When a Mg-for-Sc substitution (Mg_Sc) (site 1 of 2) in YSc2InN4 (yttrium scandium indium nitride) in No. 160 (under -2.4% of biaxial strain in the (0001) plane, 12.5% Mg) is calculated with DFT (PBEsol), the cell parameter a is 3.203 Å, the lattice parameter c is 31.98 Å, the average of the 6 shortest interatomic distances from the doping site is 2.266 Å and the volume change per atom is -0.061 %.
We ran PBE+D3(BJ) on As2Se3 in C2/m and found that its cell parameter a is 13.24 Å, its length of lattice vector b is 3.750 Å, its lattice parameter c is 9.274 Å, its crystallographic density D_x is 5.611 g/cm^3, its average nearest-neighbor distance is 2.537 Å and its lattice angle β of the conventional cell is 96.05 °. Measurements on As2Se3 (C2/m) find a = 13.37, b = 3.73, c = 9.31 Å (powder, diffraction, on the paper's own axes). Measurements on As2Se3 (amorphous) find a density of 4.61 g/cm³ (298 K).